LDA predicts that Ba3P (No. 193) (at 6 GPa) (remark: without LO-TO splitting) has an ω_max(Γ) of 284 cm^-1.

PBE predicts that ordered Cs0.75Rb0.25Cl (No. 65) (remark: without LO-TO splitting) has an ω_max(Γ) of 140 cm^-1.

PBEsol gives CaF2 (Fm-3m) (remark: without LO-TO splitting) an ω_max(Γ) of 319 cm^-1. When it is measured, the highest zone-centre phonon is 323 cm⁻¹ (fluorite, single crystal, 300 K, Raman spectroscopy).

PBE predicts that ZnPbSSe (No. 156) (on the lattice of CdZnSSe) (remark: without LO-TO splitting) has an ω_max(Γ) of 356 cm^-1.